DFT results

formula & space group & case & measured & theory & remark & result \\
\hline
calcite-type lutetium borate(11-26) surface & - & - & - & r²SCAN+rVV10 & - & surface energy σ 1.27 J/m2 \\
zinc-blende CdTe & F-43m & against: water & band gap 1.56 eV (zincblende, 300 K) & G0W0 from r²SCAN & - & theoretical G₀W₀ quasiparticle band gap 1.74 eV \\
Zr3Nb2Ge3 & P6_3/mcm & - & - & r²SCAN+rVV10 & - & shear modulus 74 GPa; elastic modulus 192 GPa \\
Ba4As2I & R-3m & - & - & r²SCAN+rVV10 & - & energy per unit area required to peel a layer from the bulk 33.9 meV/Å^2 \\
Ga3W(NO2)4(NO3)16 & P1 & - & - & r²SCAN & the magnetic order is undecided & net magnetic moment μ 0.01 μB per atom \\
YMg3V4O12 & P1 & - & - & r²SCAN & - & bulk modulus B0 199 GPa \\
BiInTe & P-3m1 & - & - & r²SCAN+rVV10 & - & E_form -0.27 eV per atom \\
Zr5Ti7O24 & Pc & - & - & r²SCAN & - & shear modulus 70 GPa; elastic modulus 186 GPa \\
Cu3Ni4ZrO12 & Im-3 & - & - & r²SCAN & - & net magnetic moment μ 0.25 μB per atom \\
LiBiTe2 & R-3m & - & - & HSE & - & theoretical band gap Eg 1.59 eV \\
double perovskite Ba2YBiO6 & Fm-3m & - & - & an optimally tuned hybrid (PBE-based) & - & tuned amount of Fock exchange in the short range 22.4 %; spread of the Wannier function used for tuning 1.32 Å² \\
Zn2Ni11O13 & Immm & - & - & r²SCAN+U & - & theoretical band gap Eg 3.11 eV \\
Ag2CdSiS4 & Pmn2_1 & - & - & r²SCAN & - & cell volume per atom 22.2 Å3/atom \\
Ag8In7NbTe8Se8 & C2 & - & - & r²SCAN+rVV10 & - & mass per unit volume 5.85 g/cc; energy relative to the most stable decomposition products 77 meV per atom; cohesive energy 3.25 eV per atom \\
La2Cu2In & P4/mbm & - & - & GGA-PBEsol & - & shear modulus 24 GPa; elastic modulus 64 GPa \\
CaTiO3 (calcium titanate) & P6_3/mmc & - & CaTiO3 (orthorhombic perovskite, Pnma): smallest direct gap 3.5 eV (Gamma-Gamma, approximate) & HSE & - & theoretical minimum direct band gap 3.49 eV \\
Na3Pt4Ge4 & I-43m & - & - & r²SCAN & - & net magnetic moment μ 0.00 μB per atom \\
Ta2Pd3Se8 & Pbam & - & - & r²SCAN & - & net magnetic moment μ 0.00 μB per atom \\
Hf6C5N & C2/m & - & - & GGA-PBEsol & - & net magnetic moment μ 0.00 μB per atom \\
Li5Mg & Amm2 & - & - & r²SCAN+rVV10 & - & theoretical band gap Eg 0.00 eV \\
γ2-Mn5Al8 & R3m & - & - & r²SCAN & - & maximum magnetic moment on an individual atom 3.29 Bohr magnetons; saturation magnetisation μ_0M_s 0.23 T; absolute DOS spin polarization at EF 18 % \\
Ir7VN16 & P1 & - & - & r²SCANh & - & mass per unit volume 12.41 g/cc; energy relative to the most stable decomposition products 353 meV per atom \\
YAlS3 & Ama2 & - & - & r²SCAN+rVV10 & - & lowest E_f (antisite pair) 1.04 eV \\
ZrIrGe & Pnma & - & - & r²SCAN & - & cell volume per atom 16.8 Å3/atom \\
Cs2K2TeO5 & P4_2/mnm & carbon interstitial & - & r²SCAN & with the framework broken & E_bind (single C interstitial) -0.78 eV \\
Ba3Sn5 & Cmcm & - & volume 34.51 Å³/atom (diffraction) & GGA-PBEsol & - & cell volume per atom 33.6 Å3/atom \\
In5Ge(010) surface & Cmmm & - & - & r²SCAN & - & work function 3.96 eV \\
NaSr3TaO6 & R-3c & - & - & HSE & - & theoretical minimum direct band gap 5.47 eV \\
orthorhombic dicalcium silicide & - & - & - & r²SCAN+rVV10 & - & bulk modulus B0 40 GPa \\
ordered BeSiAs1.5P0.5 & C2 & elements: metals & - & r²SCAN & - & lowest E_f (antisite pair) 1.00 eV \\
wurtzite-stannite Cu2CdSiS4 & - & neutral copper vacancy, Cu-rich & - & r²SCAN & - & defect formation energy 0.53 eV \\
cubic Ca3AsN & - & - & - & r²SCAN & - & net magnetic moment μ 0.00 μB per atom \\